First-principles data

With r²SCAN+rVV10, we obtain for the 197Au Mössbauer parameters of PaAu2K2Te4 in C2/m a quadrupole splitting (Au) of 4.50 mm/s, a field gradient Vzz (Au) of 41.9 ×10²¹ V/m² and a field gradient's asymmetry (Au) of 0.28.
With r2SCAN, we obtain for K4Rh3IrS8 in R-3m a field gradient Vzz (Ir) of 8.75 ×10²¹ V/m², a field gradient's asymmetry (Ir) of 0.00, a quadrupole coupling size (Ir) of 173 MHz and a highest NQR line (Ir) of 86.3 MHz.
With r²SCAN with HSE06 band edges, we obtain for interstitial B in alpha-B in R-3m (in the growth that favours it most) (remark: further charges may be stable) a formation energy with Fermi level at valence band top (charge +1) of 2.98 eV, a formation energy with Fermi level at valence band top (charge 0) of 4.03 eV, a formation energy with Fermi level at valence band top (charge -1) of 5.64 eV and a formation energy with Fermi level at valence band top (charge -2) of 8.27 eV.
Calculations on F on O's site in TiGeO4 in Cmmm (site 4h at 0.2 0 0.5, in the growth that favours it most) with r²SCAN with HSE06 band edges (remark: further charges may be stable) yield a formation energy with Fermi level at valence band top (charge 0) of 0.30 eV.
With r²SCAN+rVV10, we obtain for NpCs2Te3 in Cmcm an energy above hull of 129 meV/atom.
Calculations on NaTeF6 in P312 with r2SCAN yield a mean electron mass of 7.40 electron masses.
With r2SCAN, we obtain for Ga8PtZr2 in P4/mmm a field gradient Vzz (Pt) of 10.0 ×10²¹ V/m² and a field gradient's asymmetry (Pt) of 0.00.
With r2SCAN, we obtain for ordered Ta1.5Nb1.5Ir in R32 a field gradient Vzz (Ir) of -0.07 ×10²¹ V/m², a field gradient's asymmetry (Ir) of 0.00, a quadrupole coupling size (Ir) of 1.45 MHz and a highest NQR line (Ir) of 0.724 MHz.
Calculations on RbTeF6 in R-3m with r²SCAN shifted to the HSE06 gap yield a refractive index at long wavelengths of 1.60, an electronic permittivity of 2.55, a refractive index at 589 nm of 1.33, a birefringence at long wavelengths of 0.050, a birefringence at 589 nm of 0.110 and an onset of direct absorption at 1 per μm of 1.60 eV.
Calculations on molybdenum hopping between interstitial positions in GeO2 in P3121 (α-quartz, q=+2, unpaired electrons: 2) with HSE06 yield a migration barrier (along [0 0 1]) of 1.12 eV.
With r2SCAN, we obtain for AuPt4P in C2/c a field gradient Vzz (Au) of -5.97 ×10²¹ V/m², a field gradient's asymmetry (Au) of 0.92, a quadrupole coupling size (Au) of 79.0 MHz and a highest NQR line (Au) of 44.7 MHz.
With r²SCAN with HSE06 band edges, we obtain for niobium incorporated on the hafnium sublattice (Nb(Hf)) in Hf2Na5F13 in C2/m (growth conditions most conducive to defect formation) a formation energy with Fermi level at valence band top (charge +1) of -5.45 eV, a formation energy with Fermi level at valence band top (charge 0) of 0.05 eV and a formation energy with Fermi level at valence band top (charge -1) of 7.17 eV.
With r²SCAN shifted to the HSE06 gap, we obtain for PmCe3Na4S8 in R-3m a refractive index at long wavelengths of 2.07, an electronic permittivity of 4.29, a refractive index at 589 nm of 2.14, a birefringence at long wavelengths of 0.115, a birefringence at 589 nm of 0.137 and a Abbe number of 19.
With r²SCAN with spin–orbit coupling, we obtain for Ga5FeHf in P4/mmm a magnetic anisotropy constant of -0.78 MJ/m³ and a magnetic anisotropy energy of -0.55 meV per magnetic atom.
With r2SCAN, we obtain for the 193Ir Mössbauer parameters of IrLaPN in P4/nmm a quadrupole splitting (Ir) of -3.65 mm/s, a field gradient Vzz (Ir) of -23.6 ×10²¹ V/m² and a field gradient's asymmetry (Ir) of 0.00.
With r²SCAN+rVV10 shifted to the HSE06 gap, we obtain for Ag2GeSiTe4 in Fmm2 a refractive index at 589 nm of 2.94.
Calculations on Cd2Re2O7 in Fd-3m with optB88-vdW yield a volume of 12.5 Å³ per atom. As measured, it has a volume of 12.13 Å³/atom (diffraction).
With r²SCAN with spin–orbit coupling, we obtain for Ga3Co4Mn in Pmmm an orbital moments (spins along a, Mn) of 0.018 μB and an orbital moments (spins along b, Mn) of 0.016 μB.
With r2SCAN, we obtain for Ba8PdPtAu2 in P2/m a field gradient Vzz (Pt) of 5.16 ×10²¹ V/m² and a field gradient's asymmetry (Pt) of 0.78.
With r²SCAN with spin–orbit coupling, we obtain for Fe4Cr in Fmmm a magnetic anisotropy constant of 0.058 MJ/m³, a magnetic anisotropy energy of 0.0042 meV per magnetic atom, a magnetic anisotropy field of 0.077 T, a magnetic hardness parameter of 0.14 and a bound on the energy product of 112 kJ/m³.
With r2SCAN, we obtain for AgPd2IrSc4 in R-3m a field gradient Vzz (Ir) of 5.29 ×10²¹ V/m², a field gradient's asymmetry (Ir) of 0.00, a quadrupole coupling size (Ir) of 104 MHz and a highest NQR line (Ir) of 52.1 MHz.
With r2SCAN, we obtain for Au2SrP4 in Fddd a field gradient Vzz (Au) of -75.8 ×10²¹ V/m² and a field gradient's asymmetry (Au) of 0.10.
With r2SCAN, we obtain for the neutral vanadium vacancy (Vac(V)) in VTi7N8 in Fm-3m (V-rich conditions) a unrelaxed formation energy of 2.53 eV.
With r²SCAN with spin–orbit coupling, we obtain for MnRu in Pnma a magnetic anisotropy constant of 0.69 MJ/m³ and a magnetic anisotropy energy of 0.12 meV per magnetic atom.